Calculated properties

Task: estimate the vdW-DF-C09 result for LaAuAs (#156).
Answer: volume 24 Å³ per atom

Task: estimate the DFT (PBEsol) result for YGa₂AlN₄ (#25).
Answer: volume 12 Å³ per atom

Q: What does SevenNet-0 (machine-learned potential) give for BaAg₃Sn (#42) (remark: doubtful: it relaxed to a cell whose proportions differ from the given one's by over 8%)?
A: The volume is 27 Å³ per atom.

Task: estimate the DFT (r2SCAN) result for Mg₂SnSiN₄ (#121) (uniaxial strain ε = -4.5% along [100]).
Answer: volume 12 Å³ per atom

Q: What does PET-OMat-S (machine-learned potential) give for CrFe₅Ir₂N₂ (#139)?
A: The volume is 11 Å³ per atom.

Q: What does PET-OMat-S (machine-learned potential) give for B20 NiSi (P213) (+1.2% uniaxial strain along [111])?
A: The volume is 11 Å³ per atom.
In the lab, unstrained NiSi (Pnma) shows a volume of 12.15 Å³/atom (diffraction).

Task: estimate the BLYP result for Rb₂MgSiTe₄ (#121).
Answer: volume 40 Å³ per atom

Q: What does DFT (PBEsol) give for In2CoNiSb2 (R3m) (+0.5% biaxial strain in the (10-10) plane)?
A: The volume is 19 Å³ per atom.

Q: What does DFT (r2SCAN) give for In₃Al₃P₅Sb (#8)?
A: The volume is 24 Å³ per atom.

Task: estimate the DFT (r2SCAN) result for Hg₂Cd₃S₄Se (#160) (+2% equibiaxial strain in (0001)).
Answer: volume 27 Å³ per atom

Q: What does SOGGA give for Ti₃B₄ (#71)?
A: The volume is 9 Å³ per atom.

Task: estimate the OFR2 result for LaScNi₂Sn₂ (#164) (at p = 2 GPa).
Answer: volume 20 Å³ per atom